Simulation summary

crystal & symmetry & system & theory & volume per atom [Å³ per atom] & expt. \\
\hline
CuAlO2 (copper(I) aluminate) & R3m & at 1.5 GPa & DFT-PBE & 11 & CuAlO2 (R-3m) at ambient pressure: volume 10.04 Å³/atom (diffraction) \\
Fe3CoMn3 & Cm & - & PET-OMat-S (machine-learned potential) & 11 & - \\
P4O4SeTe & C2/m & - & PBE+D3(BJ) & 19 & - \\
Cs2FeCdC6N6 & Fm-3m & +2.4% biaxial strain in the (001) plane & DFT-PBE & 20 & - \\
SnSi7 & P3m1 & - & DFT-PBEsol & 22 & - \\
In4PAs3 & R3m & at 4 GPa & PET-OMAD-S (machine-learned potential) & 26 & - \\
W2MoVS8 & Pmm2 & -1% uniaxial strain along [001] & GFN1-xTB (tight binding) & 16 & - \\
AgCu3Ni2Sn2 & Amm2 & -1.5% biaxial strain in the (010) plane & DFT-PBE & 15 & - \\
NaOH (caustic soda) & Pbcm & - & RPBE & 11 & NaOH (P21/m): volume 10.98 Å³/atom (diffraction) \\
Ni & Fm-3m & +2.4% biaxial strain in the (111) plane & AM05 & 11 & unstrained Ni (Fm-3m): volume 10.94 Å³/atom (diffraction) \\
MgZnO2 & Ima2 & - & DFT (LDA) & 12 & - \\
Li2FeTe2 & P-4m2 & spins ferromagnetic & DFT-PBE & 26 & - \\